Computed values

Calculations on Mg2Hg2Te3Se (Cm, No. 8) with SevenNet-0 (machine-learned potential) yield a transverse acoustic velocity vT in polycrystalline form of 1.424 km/s and a Debye temperature from elastic constants of 147.8 K. With DFT-PBEsol, we obtain for SrCaSb4 (strontium calcium antimonide) (P-1, No. 2) a D_calc of 5.896 g cm⁻³, a mean NN distance of 3.052 Å, a lattice constant a of 6.382 Å, a lattice parameter b of 6.389 Å, a lattice parameter c of 8.921 Å and an average distance from Sr to its 10 nearest neighbors of 3.402 Å. With DFT-PBEsol, we obtain for KTlH2Br4 (I422, No. 97) an atomic volume of 26.9 A^3/atom. With DFT-PBEsol, we obtain for Ti4CuAg intermetallic (Cmmm, No. 65) a lowest Γ-point phonon frequency excluding acoustic modes (imaginary reported as negative) of 105.5 cm^-1. Calculations on Sc3InAlN5 (scandium indium aluminum nitride) (I4mm, No. 107) with DFT (LDA) yield a ΔEf of -1.67 eV per atom. Calculations on beta-cristobalite SiO2 (I-42d, No. 122) (+1.2% shear strain between [110] and [001]) with DFT-r2SCAN yield a calculated direct band gap of 6.521 eV. As measured, unstrained SiO2 (P42/mnm) has an optical gap of 8.75 eV (single crystal, 290 K, optical absorption threshold). With DFT (LDA), we obtain for GeSbSe3 (R-3, No. 148) a lowest Γ-point phonon frequency excluding acoustic modes (imaginary reported as negative) of 43.19 cm^-1. With DFT-r2SCAN, we obtain for Ba2Ti3O8 (barium titanium oxide) (C2/m, No. 12) an atomic volume of 14.4 A^3/atom. With SevenNet-l3i5 (machine-learned potential), we obtain for TiPtO4 (I41md) a lowest Γ-point phonon frequency excluding acoustic modes (imaginary reported as negative) of 95.92 cm^-1. With MS-PBEl, we obtain for Ta3W6NbMo2 intermetallic (Immm, No. 71) an average DOS within approximately ±0.4 eV of the Fermi level of 0.469 states/eV per atom. With DFT (LDA), we obtain for Li3MoO3F3 (R3) a calculated bandgap of 3.99 eV. Calculations on In5GaP4Sb2 (P3m1, No. 156) with DFT-r2SCAN yield an atomic volume of 27.8 A^3/atom. With PET-OMat-S+D3(BJ) (machine-learned potential), we obtain for LiZnN (F-43m) (-0.5% uniaxial strain along [111]) an energy relative to the unstrained structure of 0.155 meV/atom and a σ_uniaxial (tensile > 0) of -1.005 GPa. With optPBE-vdW, we obtain for Al2Tl2SSe3 (P3m1, No. 156) (-3% biaxial strain in the (0001) plane) a lowest Γ-point phonon frequency excluding acoustic modes (imaginary reported as negative) of 29.33 cm^-1. With WC, we obtain for Sc3CoAl3SiGe (P-6, No. 174) an atomic volume of 16.4 A^3/atom. With SevenNet-l3i5+D3(BJ) (machine-learned potential), we obtain for CsRbLi4Sb2 (Pmm2) (remark: doubtful: it relaxed to a cell whose proportions differ from the given one's by over 8%) a Hill shear modulus of 10.60 GPa, an aggregate Young's modulus Y (VRH) of 26.93 GPa, a Poisson's ratio (Voigt–Reuss–Hill average) of 0.271, a polycrystalline P-wave velocity of 3.099 km/s, a transverse acoustic velocity vT in polycrystalline form of 1.738 km/s and a Debye temperature from elastic constants of 187.5 K.